Compound; Space group; Case; lab value; Method; Remark; Result
Pb2SnSe2Te; P-3m1, #164; -; -; GGA-PBEsol; -; energy of formation -0.4 eV per atom
orthorhombic tridymite (SiO2); C2221; +2.4% biaxial strain in the (001) plane, other dimensions held; unstrained SiO2 (amorphous): electronic permittivity = 2.25, refractive index = 1.458 (fibre core); GGA-PBE; -; "lowest optical phonon at the zone centre (negative if imaginary) 39.37 cm⁻¹; mean electronic relative permittivity 2.140; long-wavelength refractive index (mean over directions) 1.463"
Ta6AlSnC4; P-6m2; -; -; PET-OMAD-S (machine-learned potential); without LO-TO splitting; top optical phonon 643 cm⁻¹
Nb4Zn3Al6Si3; Pmm2; +1% biaxial strain in the (010) plane; -; GGA-PBEsol; -; computed band gap 0.0 eV
WO3; Pm-3m; -; -; r²SCAN+SOC; -; "shear modulus (Hill average) 137.9 GPa; Young's modulus (Hill average) 350.7 GPa; elastic constant C11 667.6 GPa; elastic constant C12 50.75 GPa; elastic constant C44 74.89 GPa"
WMoSi4; Cmme; -; -; SCAN; doubtful: it includes the strain energy of another functional's geometry; energy of formation -0.4 eV per atom
Mo2WNbS8; Pmm2, #25; -; -; GFN1-xTB (tight binding); -; "density of states within about 0.4 eV of the Fermi level 0.368 states/eV per atom; shear modulus (Hill average) 24.68 GPa; Young's modulus (Hill average) 64.36 GPa; Poisson's ratio (Hill average) 0.304"
ordered Ca0.5Sr0.5TiO3; Pmm2, #25; biaxial ε_∥ = -1%, (001) plane; -; rigid-ion Morse (force field); doubtful; volume 12 Å³ per atom
Co2PAs2Cl; P21; -; -; GGA-PBEsol; -; "lattice constant a 5.550 Å; lattice constant b 5.554 Å; lattice constant c 5.592 Å; density 6.438 g/cm³; mean distance to the nearest neighbour 2.267 Å; β of the conventional cell 90.13 °"
SnCd3Te4; I4/mmm, #139; -; -; r²SCAN; -; energy of formation -0.4 eV per atom
In2Ca3; P4/mbm, #127; with the lattice vectors of Ca3Hg2; -; GGA-PBE; -; lowest optical phonon at the zone centre (negative if imaginary) 72.83 cm⁻¹
ordered GeTe0.5Se0.5; -; free-standing 2D crystal, uniaxial Δa/a_0 = +1%, with a the shortest lattice vector; -; GGA-PBE; -; "hole mass (harmonic mean over directions) 0.247 m_e; energy relative to the unstrained cell 0.429 meV/atom; uniaxial stress, positive in tension 0.340 N/m"
WTiCN; R3m, #160; -; -; r²SCAN+rVV10; -; computed band gap 0.0 eV
ordered Ga0.5Al0.5P; Pmn21, #31; with the lattice vectors of GaAlAs2; -; r²SCAN; -; hole mass (harmonic mean over directions) 0.260 m_e
GeSnC; P3m1, #156; -; -; PET-OMAD-S (machine-learned potential); -; volume 18 Å³ per atom
ordered Cs0.5Li0.5TaO3; Fm-3m, #225; -; -; SevenNet-l3i5 (machine-learned potential); -; energy of formation -2.4 eV per atom
half-Heusler BiNiY; F-43m, #216; -; -; BLYP; -; "shear modulus (Hill average) 42.72 GPa; Young's modulus (Hill average) 108.5 GPa; elastic constant C11 153.0 GPa; elastic constant C12 41.55 GPa; elastic constant C44 35.73 GPa"
pyrochlore La2Ti2O7; Fd-3m; -1% biaxial strain in the (001) plane; unstrained La2Ti2O7 (P21): volume = 12.65 Å³/atom (diffraction); r²SCAN; -; volume 13 Å³ per atom
ordered In0.5Ga0.5S; -; free-standing 2D crystal, both in-plane lattice constants changed by +1%; -; PET-MAD-S 1.6 (machine-learned potential); -; lowest optical phonon at the zone centre (negative if imaginary) 53.36 cm⁻¹
AlB2P3; P-3m1; -; -; PBE+D3(BJ); -; "density 2.614 g/cm³; mean distance to the nearest neighbour 2.012 Å; lattice constant a 3.230 Å; lattice constant c 19.90 Å; mean distance from the P site to its 3 nearest neighbours 2.038 Å"
ordered PbHf0.5Ti0.5O3; P4/mmm, #123; under an applied pressure of 2 GPa; -; WC; -; computed smallest direct gap 1.647 eV
silicon; C2/m, #12; +1.6% biaxial strain parallel to (001), zero out-of-plane strain; -; GFN1-xTB (tight binding); -; "energy relative to the unstrained cell 5.445 meV/atom; mean in-plane stress, positive in tension 2.255 GPa"
ordered Si0.5Ge0.3Sn0.2; R3m, #160; biaxial ε_∥ = +0.75%, (0001) plane; -; GGA-PBEsol; -; density of states within about 0.2 eV of the Fermi level 0.051 states/eV per atom
rock-salt lithium chloride; -; -; band gap = 9.4 eV; vdW-DF; -; computed band gap 6.3 eV
NbPS; Immm, #71; -; volume = 16.08 Å³/atom (diffraction); MACE-MPA-0 (machine-learned potential); -; volume 16 Å³ per atom
CoBrCl; -; sheet, +1% biaxial strain in its plane; -; GGA-PBEsol; -; "mean distance to the nearest neighbour 2.441 Å; height between the outermost atoms 2.956 Å; shortest distance from Cl to its first shell of neighbours 2.390 Å; longest distance from Cl to its first shell of neighbours 2.410 Å"
Ni2PdIrSi2Ge2; Pm, #6; -; -; PET-OMat-S (machine-learned potential); -; volume 14 Å³ per atom
SnSSe; P3m1, #156; with the lattice vectors of GeSSe; SnSSe (alloy, P-3m1): band gap = 1.59 eV (nanostructure, diffuse reflectance); LDA; -; computed band gap 0.0 eV
rock-salt lead(II) selenide; -; -; smallest direct gap = 0.29 eV (rocksalt, 300 K, direct); PBE0; -; computed smallest direct gap 1.370 eV
RhCuAl; P3m1; -; -; GGA-PBE; -; energy of formation -0.3 eV per atom
silicon diselenide; P3121, #152; biaxial ε_∥ = -0.5%, (0001) plane; unstrained SiSe2 (phase not stated): band gap = 2.4 eV; MS2; -; computed band gap 1.9 eV
ordered SnS1.5Se0.5; P3m1, #156; shear strain of +1.5% between the [11-20] and [1-100] directions; -; r²SCAN+rVV10; -; computed smallest direct gap 1.327 eV